{"compound": "FeC2N2S2", "space_group": "C2/m, monoclinic", "system": "-0.75% uniaxial strain along [100]", "method": "hybrid DFT (HSE06)", "remark": "not the ground state", "magnetization M [μ_B/atom]": 0.57}
{"compound": "In2Ga2PAs3", "space_group": "R3m", "system": "+1% biaxial strain in the (10-10) plane", "method": "DFT-PBEsol", "atomic volume [Å3/atom]": 25.0}
{"compound": "211 MAX phase Ta2AlC", "system": "-3% biaxial strain in the (11-20) plane", "measured": "unstrained Ta2AlC (MAX phase, P63/mmc): a = 3.07, c = 13.8 Å; unstrained Ta2AlC (P63/mmc): density 11.46 g/cm³", "method": "DFT (r2SCAN)", "length of lattice vector a [Å]": 3.025, "length of lattice vector c [Å]": 13.51, "density [g/cc]": 12.11, "average nearest-neighbour interatomic distance [Å]": 2.297, "shortest C nearest-neighbour distance [Å]": 2.138, "longest C bond length in the first coordination shell [Å]": 2.174}
{"compound": "SrAuSi2P3", "space_group": "P21/m, monoclinic", "method": "SevenNet-0 (machine-learned potential)", "atomic volume [Å3/atom]": 23.0}
{"compound": "ordered Ba0.5Sr0.5W0.5Mo0.5O4", "space_group": "I-4, tetragonal", "method": "DFT (LDA)", "calculated minimum direct band gap [eV]": 4.153}
{"compound": "HfNb3Ta4Ge4", "space_group": "Amm2, orthorhombic", "method": "hybrid DFT (HSE06)", "remark": "doubtful: the cell and its end members may not have kept one structure", "ΔE_mix vs. I4/mmm HfTaGe and I4/mmm NbTaGe [meV per atom]": -7.629}
{"compound": "AgHgSc2Au4Si4", "space_group": "Imm2, orthorhombic", "method": "hybrid DFT (HSE06)", "formation enthalpy [eV per atom]": -0.34}
{"compound": "Ti2N2S", "space_group": "I4/mmm, tetragonal", "method": "WC", "remark": "without LO-TO splitting", "ω_max(Γ) [cm-1]": 654}
{"compound": "Fe5Ni", "space_group": "P4/mmm, tetragonal", "method": "hybrid DFT (HSE06)", "remark": "not the ground state", "density of states within about 0.2 eV of the Fermi energy [states/eV per atom]": 0.392, "degree of spin polarisation around EF [%]": -40.41, "largest local magnetic moment (spin contribution) [μB]": 3.229}
{"compound": "CsNa2CuO2", "space_group": "I4/mmm", "method": "AM05", "C11 [GPa]": 67.20, "C12 [GPa]": 22.37, "C13 [GPa]": 32.94, "C33 [GPa]": 54.16, "C44 [GPa]": 4.83}
{"compound": "NaSrP", "space_group": "R-3m, rhombohedral", "method": "PBE0-1/3", "calculated Eg [eV]": 2.66}
{"compound": "MgScTiCSn", "space_group": "Pmmm, orthorhombic", "method": "DFT (r2SCAN)", "length of lattice vector a [Å]": 4.278, "lattice constant b [Å]": 4.359, "length of lattice vector c [Å]": 4.512, "density [g/cc]": 4.891, "average nearest-neighbour interatomic distance [Å]": 2.353, "shortest Ti nearest-neighbour distance [Å]": 2.139}
{"compound": "PdNi3Si4", "space_group": "Amm2, orthorhombic", "system": "-1% biaxial strain in the (100) plane", "method": "DFT-PBEsol", "density of states within about 0.2 eV of the Fermi energy [states/eV per atom]": 0.269, "strain energy [meV per atom]": 1.781, "mean in-plane normal stress in the tension-positive convention [GPa]": -2.330}
{"compound": "CaPbCdO2Br2", "space_group": "Cm, monoclinic", "method": "DFT-PBEsol", "Debye temperature (elastic) [K]": 196.2}
{"compound": "Li2LuBiTe4", "space_group": "P2/m", "method": "hybrid DFT (HSE06)", "density [g/cc]": 6.581, "average nearest-neighbour interatomic distance [Å]": 3.036, "length of lattice vector a [Å]": 7.476, "lattice constant b [Å]": 4.323, "length of lattice vector c [Å]": 7.528, "conventional unit cell angle β [deg]": 109.6}
{"compound": "Er2BiTe", "space_group": "R-3m, rhombohedral", "system": "at 1.5 GPa", "method": "hybrid DFT (HSE06)", "magnetization M [μ_B/atom]": 1.51}
{"compound": "RbNa2P", "space_group": "R-3m, rhombohedral", "method": "SevenNet-0 (machine-learned potential)", "remark": "doubtful: it relaxed to a cell whose proportions differ from the given one's by over 8%", "G_VRH [GPa]": 6.76, "VRH Young's modulus [GPa]": 16.67, "C11 [GPa]": 38.04, "C12 [GPa]": 9.75, "C13 [GPa]": -0.60, "C33 [GPa]": 14.84}
{"compound": "ScS", "space_group": "P-6m2, hexagonal", "system": "on the lattice of ScSe", "method": "DFT (LDA)", "density of states within about 0.2 eV of the Fermi energy [states/eV per atom]": 1.438, "average Fermi velocity [10⁵ m/s]": 2.086}
{"compound": "La2O", "space_group": "P63mc, hexagonal", "method": "DFT (r2SCAN)", "formation enthalpy [eV per atom]": -1.87}
{"compound": "Ga2Se2S", "space_group": "Cm, monoclinic", "system": "-4.5% biaxial strain in the (100) plane, other dimensions held", "method": "DFT (LDA)", "calculated minimum direct band gap [eV]": 1.197}
{"compound": "PdTe2", "space_group": "Pa-3, cubic", "measured": "PdTe2 (P-3m1): volume 23.90 Å³/atom (113 K, diffraction)", "method": "WC", "atomic volume [Å3/atom]": 24.4}
{"compound": "MoSiGe", "space_group": "P3212, trigonal", "system": "at 6 GPa", "method": "DFT (r2SCAN)", "remark": "without LO-TO splitting", "ω_max(Γ) [cm-1]": 371}
{"compound": "RbLi2SbBr6", "space_group": "R-3, rhombohedral", "method": "mBEEF", "remark": "doubtful", "reciprocal of the direction-averaged inverse hole effective mass [mₑ]": 4.152}
{"compound": "Na2ZnSnSTe3", "space_group": "Cm, monoclinic", "method": "vdW-DF", "remark": "doubtful: it includes the strain energy of another functional's geometry", "formation enthalpy [eV per atom]": -0.59}
{"compound": "Mn2OsSi", "space_group": "Pmmm", "method": "optB86b-vdW", "remark": "doubtful", "magnetization M [μ_B/atom]": 0.50}
{"compound": "BaIn2S2Se2", "space_group": "Cccm, orthorhombic", "method": "DFT (r2SCAN)", "formation enthalpy [eV per atom]": -1.30}
{"compound": "BeZnTe2", "space_group": "P-4m2, tetragonal", "system": "-1.6% uniaxial strain along [110]", "method": "DFT-PBEsol", "ε(0)": 10.0}
{"compound": "Cu4Zr2Se3S3", "space_group": "Cm", "method": "DFT (r2SCAN)", "atomic volume [Å3/atom]": 20.2}
{"compound": "WSe3", "space_group": "Imma", "method": "hybrid DFT (HSE06)", "calculated Eg [eV]": 0.00}
{"compound": "MgHg2ZnTe4", "space_group": "R3m", "method": "DFT-PBEsol", "atomic volume [Å3/atom]": 32.5}
{"compound": "Os6AlSi", "space_group": "P4/mmm, tetragonal", "method": "optB88-vdW", "atomic volume [Å3/atom]": 14.3}
{"compound": "TaW4", "space_group": "I4/m, tetragonal", "method": "DFT (r2SCAN)", "density of states within about 0.2 eV of the Fermi energy [states/eV per atom]": 0.346}